DFT results

PET-OMat-S (machine-learned potential) run on rutile SnO2 [P42/mnm], -1% uniaxial strain along [001] finished: volume = 12.6 Å³/atom; vs experiment: unstrained SnO2 (P42/mnm): volume = 11.91 Å³/atom (diffraction)
LDA+SOC run on MgSnSb2 [R3m] finished: volume = 33.5 Å³/atom
PBEsol run on BaSrTi2O6 [Fm-3m], +1% biaxial strain in the (001) plane finished: volume = 12.4 Å³/atom
PET-OMAD-S (machine-learned potential) run on AlSb [Immm] finished: volume = 22.4 Å³/atom; vs experiment: AlSb (F-43m): volume = 28.86 Å³/atom (diffraction)